Formula & Symmetry & System & Method & Remark & Calculated E$_{gap}$ [eV] & experiment \\
\hline
rhombohedral CuBiSbCl & #160 & at 1 gigapascals & GLLB-SC & - & 1.10 & - \\
cubic TaMo$_3$ & #223 & - & PBE & - & 0.00 & - \\
Zr$_2$TeS$_2$Se & - & 2D slab, fixed Sn$_2$TeS$_2$Se cell & MS2 & doubtful: the gap is so narrow that the bands may be crossed or inverted & 0.13 & - \\
trigonal ZnSiN$_2$ & #156 & (0001) in-plane biaxial strain of +2.4% & B3LYP & - & 2.07 & - \\
trigonal Ga$_2$Al$_4$PAs$_5$ & #156 & applied [0001]–[1$\bar{1}$00] shear of +1.2% & HSE06@PBE & - & 1.80 & - \\
Cs2Na2PBr & P4mm & - & HSE06@PBE & - & 1.04 & - \\
Ga3Al2P5 & I-4m2 & - & PBE0 & - & 2.92 & - \\
diamond cubic Si & Fd-3m & - & LDA & - & 0.47 & band gap 1.14 eV (diamond) \\
monoclinic InGa$_2$N$_3$ & #8 & -3% equibiaxial strain in (001), other strain components zero & PBEsol & - & 0.93 & - \\
monoclinic Pb$_2$HfSnO$_6$ & #12 & - & vdW-DF-cx & - & 2.28 & - \\
ZnCd3O4 & P-43m & -0.5% biaxial strain in the (001) plane & HSE06+D3(BJ)-ATM & - & 1.20 & unstrained ZnCd3O4 (alloy, Fm-3m): optical gap 2.8 eV \\
orthorhombic WTi$_3$O$_8$ & #21 & - & LDA & - & 0.00 & - \\